Computed values

| formula | symmetry | system | measured | method | result |
|---|---|---|---|---|---|
| Sr2NBr | R-3m | - | - | PBE+D4 | formation energy per atom -1.44 eV/atom |
| Na$_3$NbO$_8$ | I$\bar{4}$2m | - | - | PW91 | theoretical band gap E$_g$ 2.77 eV |
| HgInNaSc | P4/nmm | - | - | PBE | lowest q = 0 optical phonon frequency ν$_{opt}$ (minus sign if imaginary) 28.06 cm⁻¹ |
| Ga$_5$Pb$_3$ | C222 | - | - | r2SCAN | volume per atom 24.0 Å³/atom |
| hexagonal Fe$_3$Sn | - | -0.5% biaxial strain in the (0001) plane | - | PBE | theoretical band gap E$_g$ 0.00 eV |
| wurtzite aluminum antimonide | - | - | AlSb (sphalerite, F-43m): Debye temperature 295 K (300 K) | WC | Debye temperature from elastic constants 281.3 K |
| BYNO | Fm$\bar{3}$m | on the lattice of Ba2ScNbO6 | unstrained Ba2YNbO6 (Fm-3m): band gap 3.8 eV (powder, diffuse reflectance) | RPBE | theoretical band gap E$_g$ 3.05 eV |
| AgZn | R$\bar{3}$m | - | AgZn (Pm-3m): volume 15.72 Å³/atom (diffraction) | PBEsol | volume per atom 15.4 Å³/atom |
| NiSe | P42/mmc | +1.5% uniaxial strain along [001] | - | PBEsol | lowest q = 0 optical phonon frequency ν$_{opt}$ (minus sign if imaginary) 121.5 cm⁻¹ |
| rhombohedral CuLaO$_3$ | - | - | - | LDA | formation energy per atom -2.30 eV/atom |
| Cd$_5$S$_4$Se | R3m | - | - | PBEsol | m$_e$* 0.10 m_0 |
| In$_2$Ni | I4/mcm | - | - | SevenNet-0 (machine-learned potential) | volume per atom 19.5 Å³/atom |